We ran LDA on Bi substituting for Ti in Ba2TiRuO6 (space group P4/mmm) (1 in 4) and found that its N(E) within ~0.4 eV of EF is 0.495 states/eV per atom, its spin polarization P close to the Fermi level is 0.19 %, its net spin magnetization integrated over the cell is 1.128 Bohr magnetons and its maximum site-projected spin moment is 0.199 Bohr magnetons.
We ran LDA on a sheet of NbSn2Se6 (space group C2/m) (2 layers) and found that its work function Φ is 5.67 eV.
When AgInBi(010) surface (space group Imm2) (thickness t = 10.6 Å) is calculated with AM05, the work function Φ is 3.95 eV.
When neutral Sn_{Ge} (site 3 of 9) in ordered Sn₀.₁Ge₀.₉ (space group R3m) (30-atom simulation cell) is calculated with PBEsol, the N(E) within ~0.4 eV of EF is 0.061 states/eV per atom.
When Cs₂Pb₂Cl₅F (space group Amm2) is calculated with r2SCAN, the calculated band-gap energy is 2.87 eV.
When SnSi₂Ge₃(010) surface (space group Imm2) (H-passivated thin film, t = 12.1 Å) is calculated with PBEsol, the calculated min. direct gap is 0.541 eV.
We ran SevenNet-0 (machine-learned potential) on InAlS₃(112̄0) surface (space group R3c) (thickness t = 9.4 Å) and found that its surface energy per unit area is 0.24 J m⁻².
When YFeNi2Pt2 (space group Amm2) is calculated with SevenNet-0 (machine-learned potential), the enthalpy of formation is -0.49 eV per atom.
We ran PBEsol on D019 Ti₃Al and found that its length of lattice vector a is 5.687 Å and its cell parameter along the c axis is 4.604 Å. When it is measured, a = 5.775, c = 4.655 Å.
When a 2D sheet of Bi₂O₂ClBr (space group P2₁/m) (number of layers: 1) is calculated with SevenNet-0+D3(BJ) (machine-learned potential), the cleaving energy is 0.37 J m⁻².
We ran PBE on neutral V_{Rb} (next to 3 As, 1 P and 7 Rb) in ordered Rb₃P₀.₅As₀.₅ (space group P6̄m2) (vs. pure elements, 24 atoms/cell) and found that its E_form is 0.51 eV.
When InGaAl₂O₆ (space group Cm) is calculated with revPBE, the calculated band-gap energy is 2.31 eV.
When CoPtPdNi (space group P4mm) is calculated with PBEsol, the cell volume per atom is 12.8 Å³/atom.
When MnFeCo(112̄0) surface (space group P3m1) (thickness t = 4.8 Å) is calculated with MEAM (force field), the surface energy per unit area is 1.95 J m⁻².
When YAlO₃ (space group R3̄c) is calculated with LDA, the calculated band-gap energy is 5.11 eV.
We ran LDA on ordered Hf₀.₅Zr₀.₅(112̄0) surface (space group P6̄m2) (thickness t = 6.4 Å) (remark: doubtful: it includes the strain energy of another functional's geometry) and found that its surface energy per unit area is 2.15 J m⁻².